According to DFT (PBEsol), Al$_2$TiSr$_3$O$_9$ (#164) ((0001)-plane biaxial strain: +1%) has a near-Fermi-level density of states (DOS, window half-width ≈ 0.4 eV) of 0.567 states/eV per atom, an E$_{strain}$ of 2.339 meV per atom and a direction-averaged in-plane stress σ$_{ip}$ (positive for tension) of 3.247 GPa.

At the HISS level, SnSi$_3$ (#8) shows an average volume per atom of 23.0 Å^3/atom.

According to SCAN, AgRh$_2$Ru (#123) has a near-Fermi-level density of states (DOS, window half-width ≈ 0.2 eV) of 0.849 states/eV per atom and a mean Fermi speed of 4.865 10⁵ m/s.

At the PET-OMAD-S (machine-learned potential) level, Y4Ge2N (I4/mmm) (remark: without LO-TO splitting) shows a top zone-centre optical mode of 492 cm^-1.

At the vdW-DF-cx level, GaHg$_2$CuSe$_2$S$_2$ (#1) shows a mixing energy relative to CuHg$_2$GaSe$_4$ and CuHg$_2$GaS$_4$ in the I$\bar{4}$ structure of 0.517 meV per atom.

At the G0W0+BSE level, zinc-blende BeS (#216) ((110)-plane biaxial strain: +1%) shows a refractive index at 589 nm including excitonic effects of 2.457.

According to HSE06 hybrid DFT, Ge$_3$SiC$_4$ (#6) has a computed electronic band gap of 0.00 eV.

According to MACE-MPA-0 (machine-learned potential), Hg2ZnSSe2 (Imm2) (on the lattice of Cd2ZnSSe2) has a min. optical phonon freq. at Γ (imag. as negative) of 25.81 cm^-1.

According to r2SCAN+rVV10, Pb$_3$O$_4$ (#55) (uniaxially strained by +3% along [010]) has a computed electronic band gap of 1.21 eV. In experiments on Pb3O4 (P42/mbc), the band gap is 2.1 eV (n-type).

According to r2SCAN+rVV10, Ca$_6$SiGeO$_2$ (#225) has an average volume per atom of 20.6 Å^3/atom.

At the DFT-LDA level, FeB (#63) (+6.75% [100]/[001] shear strain) shows a near-Fermi-level density of states (DOS, window half-width ≈ 0.2 eV) of 0.819 states/eV per atom, a mean Fermi speed of 2.697 10⁵ m/s, a degree of spin polarisation around E$_F$ of -46.26 %, a maximum atom-resolved spin moment of 1.389 μB, an E$_{strain}$ of 25.76 meV per atom and a shear stress of 16.10 GPa. In experiments on unstrained FeB (Pnma), the ordered moment is 1.1 μB (for Fe, 4 K, magnetisation).

According to HSE06 hybrid DFT, WTi$_2$ (#139) ((001)-plane biaxial strain: +3%) has an average volume per atom of 16.8 Å^3/atom.

At the MS-B86bl level, Sn$_6$SiO$_8$ (#216) shows a computed electronic band gap of 1.53 eV.

At the DFT (PBEsol) level, Cu$_2$BaSiS$_3$Se (#1) shows a bulk modulus B of 41 GPa.

At the HSE06 hybrid DFT level, Sr2LaFeO6 (Fm-3m) (remark: not the ground state) shows an average volume per atom of 14.0 Å^3/atom.

At the r2SCAN+D3(BJ) level, Sn$_3$HfO$_8$ (#47) shows a computed electronic band gap of 2.43 eV.